Computed values

compound, symmetry, system, method, remark, result, measured
RbSn₂Br₅, I4/mcm, -, PBE+D3, -, lattice parameter along the a axis 8.324 Å; unit-cell edge length c 14.705 Å, "a = 8.433, c = 14.735 Å (tetragonal, (NH4)Pb2Br5 type, 295 K, neutron powder diffraction)"
LiCaAlF6, P-31c, -, optB88-vdW, -, formation energy -3.8 eV per atom, -
orthorhombic OsB₂, -, -, BLYP, -, C33 650 GPa; C44 156 GPa; C66 177 GPa, -
Cs₂Hg₆S₇, P4₂nm, -, B3LYP, -, lattice parameter along the a axis 14.553 Å; unit-cell edge length c 4.307 Å, "a = 13.958, c = 4.159 Å (tetragonal)"
C15 HfCo₂, Fd3̄m, -, r2SCAN-L, -, lattice parameter along the a axis 6.930 Å, a = 6.898 Å (diffraction)
A15 Nb₃Al, -, -, revPBE+D3, -, formation energy -0.2 eV per atom, "formation enthalpy = -77 kJ/mol, or -0.2 eV/atom (powder, 298 K, Knudsen effusion vapour pressure)"
NaBH₄, P4₂/nmc, -, HSE06+D3, -, calculated band gap E_g 7.6 eV, -
rutile TiO₂, P4₂/mnm, on the r2SCAN+D4 structure, r2SCAN, -, high-frequency dielectric constant 6.99, "electronic permittivity = 7.37 (rutile, weighted mean over directions)"
K₄Nb₆O₁₇, Pna2₁, -, revPBE+D3, the highest of several in any direction, zone-center LO phonon frequency 918 cm-1, -
Sr₂AlNbO₆, Fm3̄m, -, revPBE, -, formation energy -2.8 eV per atom, -
cubic BaZrO₃, Pm3̄m, on the r2SCAN structure, CAM-B3LYP, -, calculated E_g^dir 8.15 eV, "smallest direct gap = 4.89 eV (cubic perovskite, UV-visible transmittance)"
Ni₂TiIn, Fm3̄m, -, optB86b-vdW, -, magnetization M 0.0 μB per atom, -